formula & space group & system & theory & remark & result & measured \\
\hline
spinel zinc thioaluminate & - & - & hybrid DFT (HSE06) & - & calculated lowest direct bandgap 3.46 eV & - \\
copper chromite & I41/amd, #141 & start: r²SCAN+U & G0W0@r2SCAN+U with spin-orbit coupling & - & G0W0 band gap with spin-orbit coupling (r2SCAN+U starting point) 1.51 eV; spin splitting of the conduction band edge (G0W0 on r2SCAN+U with SOC) 1.68 eV & - \\
InGeO3 & C2/m & - & hybrid DFT (HSE06) & - & calculated electronic band gap 4.0 eV & - \\
TmScIn & P63/mmc, #194 & (21-30) facet & DFT (r2SCAN) & - & work function φ 3.5 eV & - \\
pyrochlore Er2Pt2O7 & - & - & DFT (r2SCAN) & - & D_calc 10.72 g cm⁻³; formation energy with respect to competing phases -143 meV per atom & - \\
Li5Fe5Cr2O12 & C2 & - & r2SCAN+U & - & wavenumber of the softest optical phonon 116 cm-1 & - \\
AgInSnSe4 & I-4, #82 & - & hybrid DFT (HSE06) & - & calculated electronic band gap 1.6 eV & AgInSnSe4 (tetragonal): band gap = 0.94 eV \\
Y4AsSe3 & I4/mmm, #139 & - & r2SCAN, from the Fermi surface & - & average plasma frequency 5.03 eV & - \\
AgCdGaTe3 & I-42d, #122 & - & r2SCAN+rVV10 & - & D_calc 5.90 g cm⁻³; formation energy with respect to competing phases 10 meV per atom; E_coh 2.87 eV per atom & - \\
Al2Si2O7 & C2/c, #15 & - & hybrid DFT (HSE06) & - & lattice thermal conductivity along the a axis at 300 K from the Boltzmann transport equation with HSE06 21.01 W/m·K; lattice thermal conductivity κb at 300 K from HSE06 BTE calculations 20.47 W/m·K; HSE06 lattice thermal conductivity κ_lat in the c direction at 300 K from the phonon Boltzmann equation 23.09 W/m·K; phonon MFP at 50% of cumulative κL at 300 K from the HSE06 Boltzmann transport equation 136.1 nm; direction-averaged LTC in the isotopically pure limit at 300 K (phonon BTE at the HSE06 level) 21.74 W/m·K; fractional four-phonon scattering rate Γ4/Γ_tot of heat-carrying phonons at 300 K from the HSE06 Boltzmann transport equation (BTE) 8.9 % & - \\
tin tungstate & Pna21, #33 & - & DFT (r2SCAN) & without LO-TO splitting & ω_max(Γ) 974 cm-1 & SnWO4 (Pnna): highest zone-centre phonon = 778 cm⁻¹ (powder, micro-Raman spectroscopy) \\
Fe2Zn & P-3m1, #164 & - & G0W0@PBEsol & - & electron lifetime at 2 eV (G0W0 on PBEsol) 4.5 fs; electron inelastic mean free path at 2 eV (G0W0 on top of PBEsol) 1.7 nm; electron inelastic mean free path at 5 eV (G0W0 on top of PBEsol) 1.3 nm; hole lifetime at 2 eV (G0W0 on PBEsol) 2.7 fs; hole IMFP at 2 eV from PBEsol-based G0W0 0.6 nm; majority-to-minority electron IMFP ratio λ↑/λ↓ at 2 eV from G₀W₀ with a PBEsol starting point 9.7 & - \\
La2PI2 & P-3m1, #164 & - & rev-vdW-DF2 & - & mean atomic volume 35 A^3/atom & - \\
Zr3SiC2 & P63/mmc, #194 & - & r2SCAN with the coupling to phonons & - & linear specific heat coefficient γel (r2SCAN, incl. any SOC correction) 6.05 mJ/(mol K²) & - \\
indium monosulfide & Pnnm, #58 & - & HSE06 with spin-orbit coupling where it matters, at 300 K & - & valence-band DOS effective mass md* from HSE06 1.00 m_e & - \\
NbReSi & Ima2, #46 & - & DFT (r2SCAN) & - & modulus of rigidity (G) 114 GPa; E-modulus 299 GPa & - \\
Ag2CuSbTe4 & I-42m & - & DFT (r2SCAN) & - & modulus of rigidity (G) 13 GPa; E-modulus 35 GPa & - \\
Mg3Pd4Au & Pmmm, #47 & - & DFT (r2SCAN) & - & modulus of rigidity (G) 48 GPa; E-modulus 128 GPa & - \\
KNi2Ga9 & P6/mmm, #191 & (10-10) facet, ISPIN = 1 & DFT (r2SCAN) & - & work function φ 3.5 eV & - \\
AgSn4 & Ccce & (010) surface, another cut & DFT (r2SCAN) & - & surface energy 0.5 J/m² & - \\
Cd5Se4S & P3m1, #156 & - & r2SCAN+rVV10 & - & D_calc 5.45 g cm⁻³; formation energy with respect to competing phases 5 meV per atom; E_coh 2.79 eV per atom & - \\
zinc-blende MgSe & F-43m & - & Boltzmann equation in r2SCAN & - & relative coherence contribution to the lattice thermal conductivity at 300 K (BTE, r2SCAN) 0.65 %; lattice thermal conductivity anisotropy ratio κ_max/κ_min at 300 K (BTE, r2SCAN) 1.00; smallest principal value of the lattice thermal conductivity tensor at 300 K from the Boltzmann transport equation with r²SCAN 26.86 W/m·K; mean relative phonon linewidth at 300 K (BTE, r2SCAN) 0.75 %; directionally averaged lattice contribution to the thermal conductivity at 300 K (DFT, r2SCAN) 26.9 W/m·K & - \\
orthorhombic lanthanum titanium trioxide & Pnma, #62 & - & DFT (r2SCAN) & - & D_calc 6.27 g cm⁻³; formation energy with respect to competing phases -18 meV per atom; E_coh 6.95 eV per atom; DOS at the Fermi level 0.09 per eV per atom & - \\
Mg14CdZnO16 & P4/mmm & - & DFT (r2SCAN) & - & B0 166 GPa & - \\
SrZn2Sb2 & P-3m1, #164 & - & r2SCAN+rVV10 & - & ΔHf -0.6 eV per atom & - \\
rock-salt indium monotelluride & - & - & DFT (r2SCAN) & - & net magnetic moment μ 0.0 Bohr magnetons per atom & - \\
Ca3Pt7Si4 & C2/m, #12 & - & DFT (r2SCAN) & - & mean atomic volume 17 A^3/atom & - \\
CrTi2O5 & P-1 & - & r2SCAN+U, with HSE06's ε∞ & - & wavenumber of the highest vibrational mode at the Brillouin zone center with TO–LO splitting 847 cm-1; maximum principal refractive index n_max 2.40 & - \\
LuBi3O6 & R-3, #148 & - & DFT (r2SCAN) & - & calculated electronic band gap 3.0 eV & - \\
La3As2O & Pnma, #62 & - & r2SCAN+rVV10 & - & mean atomic volume 26 A^3/atom & - \\
Ag2CrF8 & P-1, #2 & - & DFT (r2SCAN) & - & position of the strongest infrared absorption line 529 cm-1; band strength A of the most intense infrared absorption 1586 km/mol per formula unit; total IR intensity per unit volume 23.33 km/mol per Å³; strongest IR peak intensity normalized to the sum of all IR intensities 43 %; maximum zone-center phonon frequency without the nonanalytic correction 702 cm-1 & - \\
HfTiIr & Imma, #74 & (110) facet & DFT (r2SCAN) & - & surface energy 2.4 J/m² & - \\